DFT results

[r²SCAN] Li3BN2 (space group P42/mnm): ΔHf = -0.96 eV/atom; vs measured: formation enthalpy -534.5 kJ/mol (high-temperature oxide melt drop solution calorimetry)
[r2SCAN+rVV10] GaAl3Sb4 (space group P-43m), (110) surface: surface formation energy = 0.75 J/m2
[r²SCAN] Ta₁₆GaC₈As₇ (space group No. 187): compression modulus = 230 GPa
[r²SCAN] Mg₄Ir₇Ge₆ (space group No. 229): total magnetic moment per atom = 0.00 μB/atom